compound & space group & case & theory & remark & highest optical phonon frequency at Γ [cm^-1] & observed \\
\hline
CaCdBr2 & R-3m & - & PBEsol & without LO-TO splitting & 246 & - \\
TaRu2Ag & I-4m2 & - & PBEsol & without LO-TO splitting & 228 & - \\
MgLuY & I4mm & - & PBEsol & without LO-TO splitting & 202 & - \\
NS2O & P-1 & at p = 8 GPa & PET-OMAD-S+D3(BJ) (machine-learned potential) & without LO-TO splitting & 1120 & - \\
AgIn2AsS2 & I-4m2 & at 4 GPa & SOGGA11 & without LO-TO splitting & 305 & - \\
rubidium hexafluorobromate & R-3m & biaxially strained by -1.5% in the (10-10) plane & PBEsol & without LO-TO splitting & 557 & unstrained RbBrF6 (R-3): highest zone-centre phonon 564 cm⁻¹ (powder, Raman spectroscopy at room temperature) \\
Sr5CaO6 & C2/m & - & rigid-ion Morse (force field) & without LO-TO splitting & 479 & - \\
B3AlAsSb3 & R3m & using the B3AlPSb3 cell parameters & PBEsol & without LO-TO splitting & 611 & - \\
CsYTeSe & R3m & using the CsAcTeSe cell parameters & r2SCAN & without LO-TO splitting & 159 & - \\
Mg2CdSe2Te & Cmc2_1 & - & PBEsol & without LO-TO splitting & 285 & - \\
Ni4AgSb & C2/m & - & MACE-MPA-0 (machine-learned potential) & without LO-TO splitting & 222 & - \\
AgZnInS3 & Cm & using the AgCdInS3 cell parameters & PET-OMat-S (machine-learned potential) & without LO-TO splitting & 295 & - \\
In3AlSe6 & R3 & -1.5% biaxial strain in the (0001) plane & r2SCAN & without LO-TO splitting & 265 & - \\
3R-niobium diselenide & R3m & biaxially strained by -0.5% in the (0001) plane & BEEF-vdW & without LO-TO splitting & 276 & - \\
Ta2V2WFe & P4mm & - & PET-OMat-S (machine-learned potential) & without LO-TO splitting & 288 & - \\
LiCu2Si & Fm-3m & at p = 20 GPa & LDA & without LO-TO splitting & 536 & - \\
NbTaV & Imma & - & MACE-MPA-0 (machine-learned potential) & without LO-TO splitting & 220 & - \\
In2SeBr4 & I4/mmm & - & PBEsol & without LO-TO splitting & 172 & - \\
ZnVN2 & R-3m & - & HSE06 & without LO-TO splitting & 707 & - \\
VGa2F4 & I4/mmm & - & MACE-MPA-0 (machine-learned potential) & without LO-TO splitting & 493 & - \\
ordered In0.75Ga0.25 & Pm-3m & using the Mg3Ga cell parameters & optPBE-vdW & without LO-TO splitting & 168 & - \\
Pd2NiRu5 & I4/mmm & - & r2SCAN & without LO-TO splitting & 230 & - \\
MgZnAl & P-62m & - & PBEsol & without LO-TO splitting & 297 & - \\
γ-TiCu & P4/nmm & biaxially strained by +3% in the (110) plane & EAM (force field) & without LO-TO splitting & 253 & - \\